Calculated properties

YScGaN3 (space group P3m1)
functional: PBEsol
formation energy per atom: -1.30 eV/atom

rhombohedral InGaN$_{2}$ (space group R3m, rhombohedral)
functional: PBEsol
remark: without LO-TO splitting
highest optical phonon frequency at Γ: 648 cm^-1

trigonal TaNbN$_{2}$ (space group P$\bar{3}$m1, trigonal)
functional: PET-MAD-S 1.6 (machine-learned potential)
min. optical phonon freq. at Γ (imag. as negative): 99.45 cm^-1

Ni3Si (space group Pm-3m)
functional: PBE
atomic volume: 10.8 Å³/atom

cubic Cu$_{3}$Ir (space group Pm$\bar{3}$m, cubic)
functional: PBEsol
bulk modulus: 217 GPa

LaMg2 (space group Fd-3m), on the lattice of LaAl2
functional: PBEsol
mean NN distance: 3.013 Å
average nearest-neighbor distance at the 6-coordinate Mg site: 2.849 Å

cubic K3Bi (space group Fm-3m)
functional: PBEsol
min. optical phonon freq. at Γ (imag. as negative): 55.90 cm^-1

L11 PtCu (space group R$\bar{3}$m, rhombohedral), at 6 GPa
functional: MACE-MPA-0 (machine-learned potential)
atomic volume: 13.6 Å³/atom

NaCl-type CaSe, (001) in-plane biaxial strain of +2%, no out-of-plane cell relaxation
functional: HSE06@PBE
theoretical band gap: 3.17 eV
experiment: unstrained CaSe (Fm-3m): band gap 3.85 eV

tetragonal HfScN$_{2}$ (space group P4/mmm, tetragonal), 1/1 superlattice
functional: revPBE
density of states within about 0.4 eV of the Fermi energy: 0.208 states/eV per atom

AlB2-type MgB$_{2}$ (space group P6/mmm, hexagonal)
functional: r2SCAN
ρ$_{ab}$ (phonon-limited, 300 K): 6.655 uOhm cm
c-axis electron-phonon resistivity at 300 K: 6.378 uOhm cm
e-ph coupling constant: 0.684
electronic mean free path at T = 300 K: 18.37 nm
experiment: resistivity 10 μΩ cm (AlB2 type, 300 K, clean sample), electron–phonon coupling constant 0.9 (by McMillan's formula, from measured Tc and average phonon energy, mu* = 0.1 assumed)

alpha-Ti (space group P63/mmc), at 15 GPa
functional: PBEsol
remark: doubtful
mean linear thermal expansivity at 300 K: 3.720 10⁻⁶/K
experiment: Ti (P63/mmc) at ambient pressure: linear thermal expansion coefficient 8.6 10⁻⁶/K (polycrystal, 298 K, CRC Handbook value)

tetragonal InGaB$_{2}$N$_{4}$ (space group I$\bar{4}$, tetragonal)
functional: PBE
remark: doubtful: it includes the strain energy of another functional's geometry
formation energy per atom: -0.35 eV/atom

trigonal VNbC (space group P3m1, trigonal)
functional: PBEsol
atomic volume: 12.3 Å³/atom

tetragonal GeSiC$_{2}$ (space group P$\bar{4}$m2, tetragonal), +2% (100) biaxial strain
functional: GW (G0W0 from PBEsol)
theoretical band gap: 2.04 eV

rhombohedral CdHgS$_{2}$ (space group R3m, rhombohedral)
functional: PBEsol
atomic volume: 25.1 Å³/atom